formula; symmetry; case; functional; remark; result; measured
strontium zirconium trioxide; Cmcm, no. 63; -; r2SCAN; -; electronic dielectric permittivity ε_el (r2SCAN meta-GGA) 4.24; -
Ti-V-In compound Ti2VIn; P4/mmm, no. 123; -; PBEsol; -; "density 6.55 g/cc; energy relative to competing phases -6 meV per atom; total density of states (TDOS) at E_F 0.95 per eV per atom"; -
SbSiTe3; R-3; -; DD-r2SCANH with spin-orbit coupling; -; DD-r²SCANH direct–fundamental gap difference E_g,dir − E_g 0.00 eV; -
BaSn2S5; Pccn; (102) surface; r2SCAN; -; surface energy γ 0.33 J/m^2; -
Br6O4Sm3Ta; P63/m, no. 176; -; r2SCAN+rVV10; 4f moments left out; net magnetization 0.00 μB per atom; -
TlSc4Se3; P63/mmc; -; r2SCAN; -; "density 5.98 g/cc; energy relative to competing phases 23 meV per atom; atomisation energy per atom 4.66 eV atom⁻¹; total density of states (TDOS) at E_F 0.62 per eV per atom"; -
mercury cadmium oxide HgCd2O3; R-3m, no. 166; -; HSE06; -; calculated minimum direct band gap 1.48 eV; -
MgBe2Se3; Cc; -; r2SCAN+rVV10; -; "density 3.91 g/cc; energy relative to competing phases 56 meV per atom; atomisation energy per atom 4.01 eV atom⁻¹"; -
BaMgO6Se2; P21/c, no. 14; (010) facet; r2SCAN+rVV10; -; surface energy γ 0.55 J/m^2; -
Ca-Al compound Ca2Al7; R-3m, no. 166; (01-18) facet; LDA; -; surface energy γ 1.03 J/m^2; -
titanium gallium carbide Ti4GaC2; P63/mmc, no. 194; -; r2SCAN; -; calculated bandgap energy 0.00 eV; -
yttrium tantalum fluoride Y11TaF36; C2, no. 5; -; r2SCAN; the magnetic order is undecided; "max. atomic moment 0.95 μ_B; μ_0M_s 0.04 T; energy of the lowest non-ferromagnetic order relative to the ferromagnetic state 0.0 meV per magnetic atom"; -
dysprosium magnesium titanium oxide Dy2MgTiO6; P21/c, no. 14; neutral O-site vacancy, O-rich conditions; r2SCAN; -; energy of formation 6.72 eV; -
Tm2Te5O13; P-1; -; r2SCAN+rVV10; -; "G 35 GPa; tensile modulus 86 GPa"; -
ZrCl; R-3m; no spin; r2SCAN; -; volume per atom 23.5 Å³ per atom; ZrCl (R-3m): volume 22.37 Å³/atom (diffraction)
Ba8O48SnSr8Ti15; I4mm, no. 107; -; r2SCANh; -; net magnetization 0.00 μB per atom; -